{"formula": "AlIrCa2O6", "sg": "C2/m", "xc": "TPSS", "magnetic moment [μB/atom]": 0.00}
{"formula": "AlCr4CuSe8", "sg": "F-43m", "case": "-2% strain applied along the [110] axis", "xc": "HSE06", "magnetic moment [μB/atom]": 0.86}
{"formula": "full-Heusler Co2MnSi", "xc": "PBEsol+SOC", "magnetic moment [μB/atom]": 1.25, "experiment": "saturation moment per atom = 1.268 μB (L2_1 full Heusler, 4 K, neutron diffraction)"}
{"formula": "Ga2HfFeMn", "sg": "I-4m2", "case": "in the MnFeHfSi2 lattice", "xc": "LDA", "magnetic moment [μB/atom]": 0.61}
{"formula": "UAl3", "sg": "Pm-3m", "case": "+2.25% uniaxial strain along [001]", "xc": "LDA", "remark": "not the ground state", "magnetic moment [μB/atom]": 0.50}
{"formula": "Al3Pu", "sg": "Pm-3m", "xc": "OFR2", "magnetic moment [μB/atom]": 0.00}
{"formula": "Mg2CrTaN4", "sg": "P2/m", "xc": "r2SCAN", "magnetic moment [μB/atom]": 0.00}
{"formula": "SnVS3Se", "sg": "Pm", "xc": "r2SCAN", "magnetic moment [μB/atom]": 0.17}
{"formula": "CuNiCo", "sg": "P3m1", "xc": "LDA", "magnetic moment [μB/atom]": 0.66}
{"formula": "GaNiAuTi", "sg": "F-43m", "case": "in the TiPdNiGa lattice", "xc": "HSE06", "magnetic moment [μB/atom]": 0.00}
{"formula": "PtCrF6", "sg": "P-1", "xc": "r2SCAN", "magnetic moment [μB/atom]": 0.25}
{"formula": "CoYF6", "sg": "R-3", "xc": "WC", "magnetic moment [μB/atom]": 0.50}
{"formula": "Fe5SbAs3", "sg": "Imm2", "case": "sheared by +4.5% between the [001] and [100] axes", "xc": "PBEsol", "magnetic moment [μB/atom]": 0.76}
{"formula": "In3Ni2Mn", "sg": "P4/mmm", "case": "at 4.5 GPa", "xc": "PBEsol", "magnetic moment [μB/atom]": 0.00}
{"formula": "Ni7Fe", "sg": "P-6m2", "xc": "PBEsol", "magnetic moment [μB/atom]": 0.88}
{"formula": "BiTl2FeO6", "sg": "R3", "xc": "PBEsol+U", "remark": "not the ground state", "magnetic moment [μB/atom]": 0.50}